In experiments on MoNiP (P-62m), the volume is 12.24 Å³/atom (diffraction). According to HSE06, MoNiP (space group No. 189) has a volume per atom of 12 A^3/atom.

According to TM, Mg3Si2 (space group P4/mbm) has a volume per atom of 18 A^3/atom.

According to PBEsol, TiMo2 (space group P-3m1) has a volume per atom of 15 A^3/atom.

Experimentally, CdCl2 (R-3m) has a volume of 24.94 Å³/atom (diffraction). At the PBEsol level, CdCl2 (space group Fdd2) shows a volume per atom of 31 A^3/atom.

At the r²SCAN level, Nb5Pd2 (space group No. 139) shows a volume per atom of 17 A^3/atom.

Experiment gives Zr3Au (Pm-3n) a volume of 20.64 Å³/atom (diffraction). At the OFR2 level, A15 Zr3Au shows a volume per atom of 20 A^3/atom.

At the PBEsol level, Cs4PbGe3Sb4 (space group No. 8) shows a volume per atom of 37 A^3/atom.

At the r²SCAN level, Ir2BiAsS2 (space group P21) shows a volume per atom of 18 A^3/atom.

At the r²SCAN level, MgZn2P2 (space group No. 12) shows a volume per atom of 17 A^3/atom.

At the r²SCAN level, Ta2Re5 (space group No. 12) shows a volume per atom of 16 A^3/atom.

According to PBEsol, CaYIr (space group No. 216) has a volume per atom of 25 A^3/atom.

According to r²SCAN, Ga7N3Sb3As (space group No. 1) has a volume per atom of 19 A^3/atom.

At the PBEsol level, BaMnAs2O8 (space group C2/m) (remark: not the ground state) shows a volume per atom of 14 A^3/atom.

According to PET-OMAD-S (machine-learned potential), SrIrZn2 (space group No. 166) has a volume per atom of 21 A^3/atom.

According to SOGGA11, SrAl2Ge2 (space group Fmmm) has a volume per atom of 24 A^3/atom.

According to PET-MAD-S 1.6 (machine-learned potential), PbTe2 (space group No. 140) has a volume per atom of 34 A^3/atom.

At the BEEF-vdW level, InSeS (space group No. 8) shows a volume per atom of 27 A^3/atom.

At the HSE06 level, Na3HClF (space group No. 12) shows a volume per atom of 17 A^3/atom.

According to rVV10, CoSeBr (space group No. 59) has a volume per atom of 22 A^3/atom.

At the r²SCAN level, Rh7Ni (space group No. 71) shows a volume per atom of 13 A^3/atom.

According to HSE06, Rb2NaLiTe2 (space group No. 115) has a volume per atom of 35 A^3/atom.

At the r²SCAN level, HfZrAg (space group No. 107) shows a volume per atom of 21 A^3/atom.

According to EAM (force field), TiCoAl (space group No. 107) (remark: doubtful: it relaxed to a cell whose proportions differ from the given one's by over 8%) has a volume per atom of 15 A^3/atom.

At the LDA level, Sr4Au4BiSb (space group No. 83) shows a volume per atom of 27 A^3/atom.